Calculated properties

SnCaS₂ (space group P4/mmm), under biaxial strain of +1.5% in the (001) plane / HSE06 hybrid DFT / V/N: 24.5 Å3/atom
Ni₂Pt₂V (space group C2/m) / PET-OMat-S (machine-learned potential) / min. optical phonon freq. at Γ (imag. as negative): 125.9 cm^-1
ZnCd₃Te₄ (space group R3m) / r2SCAN meta-GGA (remark: doubtful) / c-axis component of the lattice thermal conductivity tensor at room temperature: 3.788 W/(m·K)
Ni₅Zr (space group Cmmm) / DFT (PBEsol) (remark: without LO-TO splitting) / maximum zone-center phonon frequency (no LO-TO splitting): 266 cm^-1
GaInZnTe₂S₂ (space group P1) / HSE06 hybrid DFT / calculated band gap: 1.95 eV
chalcopyrite magnesium silicon phosphide (space group I-42d), [001] axis strained uniaxially by -2.25% / HSE06 hybrid DFT / calculated band gap: 1.87 eV; vs experiment: unstrained MgSiP2 (chalcopyrite, I-42d): band gap 2.34 eV (UV-vis-NIR transmittance)
ScAuAg2 (space group P4mm) / vdW-DF2 / N(E) within ~0.2 eV of EF: 0.526 states/eV per atom / mean Fermi velocity ⟨vF⟩: 4.616 10⁵ m/s
AlGa₂InSb₄ (space group R3m) / M08-HX / calculated band gap: 2.85 eV
Sn₂Rh (space group Fm-3m), under biaxial strain of -2% in the (001) plane / r2SCAN meta-GGA (remark: without LO-TO splitting) / maximum zone-center phonon frequency (no LO-TO splitting): 170 cm^-1
Mg₃CdO₄ (space group P-4m2) / HSE06 hybrid DFT / cell parameter a: 3.309 Å / c lattice constant: 9.400 Å / density: 4.022 g/cc / ⟨dNN⟩: 2.005 Å
Ni2AuIn (space group P4/mmm), on the lattice of Pd2AuIn / optPBE-vdW / min. optical phonon freq. at Γ (imag. as negative): 49.53 cm^-1
BeCd3Se2Te2 (space group Pmm2), on the lattice of BeMg3Se2Te2 / r2SCAN meta-GGA / calculated smallest direct gap: 1.281 eV